Calculated properties

We ran r2SCAN+rVV10 on the (100) face of irarsite (IrAsS) in P2₁3 and found that its surface energy is 1.8 J/m².
We ran r2SCAN on a (101̄3)-oriented trigonal C2 Ta3 surface in P3̄m1 and found that its surface energy is 2.5 J/m².
When orthorhombic C2 Cu1 N3 in Cmcm is calculated with r2SCAN, the electronic permittivity by r2SCAN is 4.40.
When tetragonal scheelite BiVO₄ is calculated with HSE06, the theoretical least direct gap is 3.37 eV and the theoretical band gap with spin-orbit coupling is 3.09 eV.
When monoclinic Bi2 Cs4 S1 in C2/m is calculated with r2SCAN+rVV10, the bulk modulus is 16 GPa.
When diamond-cubic Ge is calculated with r2SCAN, the volume is 23 Å³ per atom. In experiments on it, the volume is 22.64 Å³/atom (298 K, diffraction).
We ran r2SCAN+rVV10 on hexagonal Co1 Si2 Ti6 in P6̄2m and found that its theoretical band gap is 0.0 eV.
When rhombohedral Co1 Fe1 La2 O6 in R3̄ (ion: O, by: vacancy, directions: 3) is calculated with r2SCAN+U (on a learned potential's structures, which DFT didn't relax again where its forces were small, with any size correction from that potential's own relaxations) (remark: here with no correction for the supercell's size), the migration barrier for O by vacancies in all three directions is 0.76 eV.
When a (310)-oriented B2 RuAl surface is calculated with PBEsol, the work function is 4.3 eV.
We ran r2SCAN+rVV10 on the (10-14) surface of YThN2 in R-3m and found that its work function is 2.3 eV.
When hexagonal Al1 C2 N1 Si2 in P6₃mc is calculated with r2SCAN, the bulk modulus is 220 GPa.
We ran r2SCAN on cubic Ba4 O19 Sb6 in I23 and found that its formation energy is -2.1 eV per atom.
We ran r2SCAN on tetragonal Be11 Ga2 Pd13 in P4/mmm and found that its volume is 12 Å³ per atom.
We ran r2SCAN+U on a (001)-oriented orthorhombic Mg2 O3 V1 surface in Immm (on: cation) and found that its adsorption energy of CO on a metal or metalloid ion is -1.27 eV, its adsorption energy of H2O on a metal or metalloid ion is -0.71 eV and its adsorption energy of CO on a metal or metalloid ion less that of H2O is -0.56 eV.
When orthorhombic Cu5 In2 O10 Sc3 in C222₁ is calculated with r2SCAN, the volume is 13 Å³ per atom.
When a (110)-oriented triclinic O40 Sn3 Te1 Ti16 surface in P1 is calculated with r2SCAN, the surface energy is 1.0 J/m².
We ran r2SCAN on tetragonal Ge3 Rh1 Ru1 in P4̄c2 and found that its density is 9.02 g/cm³, its energy above competing phases is 113 meV/atom, its cohesive energy is 4.96 eV/atom and its states at Fermi level is 0.62 per eV per atom.
We ran r2SCAN on hexagonal C6 Nb12 Si5 Sn1 in P6̄2m and found that its net magnetic moment is 0.0 μB per atom.
When rhombohedral O12 P8 W1 in R3̄m is calculated with HSE06, the theoretical least direct gap is 3.44 eV and the theoretical band gap with spin-orbit coupling is 3.27 eV.
We ran G0W0@r2SCAN (with r2SCAN's spin-orbit coupling added) on orthorhombic Al1 As1 Ge1 O6 in Pmn2₁ and found that its theoretical least direct gap by G0W0 with spin-orbit coupling is 4.19 eV and its theoretical excess of the least direct gap over the band gap by G0W0 with spin-orbit coupling is 0.00 eV.
We ran r2SCAN+rVV10 on a (100)-oriented tetragonal Ca6 Sn13 Te20 surface in P4/mmm and found that its surface energy is 0.4 J/m².
We ran r2SCANh on rhombohedral Al2 Cr3 O12 in R3̄ and found that its net magnetic moment is 0.0 μB per atom.
We ran r2SCAN on tetragonal ordered Na₀.₅Li₀.₅MgSbO₄ in I4̄ and found that its formation energy is -2.1 eV per atom.
When CsSi in I-42m is calculated with r2SCAN+rVV10, the formation energy is -0.1 eV per atom.
We ran PBEsol on a (151)-oriented orthorhombic B4 Be1 W4 surface in Cmcm and found that its work function is 4.9 eV.
When BaCu2GeSe2S2 in Ama2 is calculated with r2SCAN, the electronic permittivity by r2SCAN is 7.28.
When cubic Ga1 Hf1 Li1 Pt1 in F4̄3m is calculated with the study of doping limits (r2SCAN+rVV10, against HSE06's band edges), the p-type doping limit above the valence-band top is -0.42 eV and the n-type doping limit below the conduction-band bottom is 0.84 eV.
We ran r2SCAN+rVV10 on orthorhombic As1 B2 P1 in Pna2₁ and found that its volume is 13 Å³ per atom.
When NaSi3BO8 in P21 is calculated with G0W0@r2SCAN, the theoretical band gap by G0W0 is 9.25 eV.
We ran r2SCAN on the (001) surface of Rb2PdPt in P21/m and found that its surface energy is 0.2 J/m².
We ran r2SCANh on orthorhombic Hf3 N2 O3 in Cmcm and found that its net magnetic moment is 0.0 μB per atom.
When Al4PS2Br5 in Cmc21 is calculated with r2SCAN+rVV10, the density is 3.07 g/cm³, the energy above competing phases is 23 meV/atom and the cohesive energy is 3.82 eV/atom.